Calculated properties

tetragonal MgZnCu2N (space group P4/mmm, #123) by DFT (PBEsol) → reflectance at 589 nm 53.90 %, refractive index at 589 nm 2.221, extinction coefficient at 589 nm 2.983, refractive index at 193 nm 1.082, extinction coefficient at 193 nm 1.635
tetragonal Ta3PdNi2 (space group P4/mmm, #123) by optB88-vdW (remark: doubtful: it includes the strain energy of another functional's geometry) → energy of formation -0.22 eV per atom
TaNbNi (space group P4/nmm), on the lattice of TaNbPd by r2SCAN meta-GGA → mean distance to the nearest neighbour 2.743 Å, mean distance from the Ni site to its 14 nearest neighbours 2.900 Å
hexagonal AgCo7 (space group P-6m2, #187) by r2SCAN meta-GGA → volume 11.5 Å³ per atom
rhombohedral HfNb3C3Si (space group R3m, #160) by HSE06 hybrid DFT → energy of formation -0.70 eV per atom
NiVO3 (space group R-3) by MACE-MPA-0 (machine-learned potential) → volume 10.3 Å³ per atom
cubic disodium oxide (space group Fd-3m, #227), +1% biaxial strain in the (111) plane by PET-OMAD-S+D3(BJ) (machine-learned potential) → energy relative to the unstrained cell 0.741 meV/atom, mean in-plane stress, positive in tension 0.278 GPa
triclinic C4H8N10O8 (space group P-1, #2), at 3 GPa by DD-RSH-CAM → calculated smallest direct gap 5.364 eV
hexagonal MnFe3 (space group P6_3/mmc, #194) by AM05 (remark: doubtful: it includes the strain energy of another functional's geometry) → energy of formation -0.07 eV per atom
trigonal AgNiIn2 (space group P3m1, #156) by DFT (PBEsol) → lattice constant a 3.148 Å, lattice constant c 8.673 Å, density 8.840 g/cm³, mean distance to the nearest neighbour 2.673 Å
tetragonal InAlB2N4 (space group I-42m, #121) by HSE06 hybrid DFT → calculated smallest direct gap 4.203 eV
monoclinic Sc2CoAlGe (space group C2/m, #12) by SevenNet-l3i5 (machine-learned potential) → volume 17.5 Å³ per atom
tetragonal Re3Cr2 (space group P4/mmm, #123) by PET-OMat-S (machine-learned potential) → elastic constant C44 137.6 GPa, Poisson's ratio (Hill average) 0.341, longitudinal speed of sound in a polycrystal 5.224 km/s, transverse speed of sound in a polycrystal 2.568 km/s, elastic Debye temperature 358.9 K
trigonal LaGa2Si2 (space group P-3m1, #164) by HSE06 hybrid DFT (remark: doubtful: it includes the strain energy of another functional's geometry) → energy of formation -0.40 eV per atom
Nb3Au2 (space group I4/mmm), -0.5% biaxial strain in the (001) plane by r2SCAN meta-GGA → volume 17.6 Å³ per atom [experiment: unstrained Nb3Au2 (I4/mmm): volume 17.34 Å³/atom (diffraction)]
tetragonal ScRuIn5 (space group P4/mmm, #123) by r2SCAN meta-GGA → energy of formation -0.32 eV per atom
rhombohedral Au6Cd (space group R-3, #148) by DFT (PBEsol) → density 17.67 g/cm³, mean distance to the nearest neighbour 2.794 Å, lattice constant a 12.20 Å, lattice constant c 2.832 Å, mean distance from the Cd site to its 8 nearest neighbours 2.860 Å
Rb2MgH4 (space group I4/mmm), on the lattice of Cs2MgH4 by HSE06 hybrid DFT → calculated band gap 3.97 eV
NbWIrCu (space group Pmm2) by DFT (PBEsol) → density of states within about 0.2 eV of the Fermi level 0.612 states/eV per atom, mean Fermi velocity 4.271 10⁵ m/s, shear modulus (Hill average) 83.18 GPa, Young's modulus (Hill average) 226.3 GPa, Poisson's ratio (Hill average) 0.360, longitudinal speed of sound in a polycrystal 5.011 km/s
monoclinic Ag2ZnGeSe3Te (space group Cm, #8) by SG4 → volume 25.4 Å³ per atom
monoclinic Sr2VNbO6 (space group C2/m, #12), no spin by HSE06 hybrid DFT → density of states within about 0.4 eV of the Fermi level 0.301 states/eV per atom
trigonal Co3Ag6Sn2Bi (space group P3m1, #156) by PET-OMat-S (machine-learned potential) → elastic constant C44 18.14 GPa, Poisson's ratio (Hill average) 0.413, longitudinal speed of sound in a polycrystal 3.254 km/s, transverse speed of sound in a polycrystal 1.255 km/s, elastic Debye temperature 161.4 K
rhombohedral Y2Ga2Se (space group R-3m, #166), +3% biaxial strain in the (0001) plane by r2SCAN meta-GGA → strain normal to the (0001) plane -2.176 %
TiTaFeCo (space group F-43m) by DFT (PBEsol) → energy of formation -0.29 eV per atom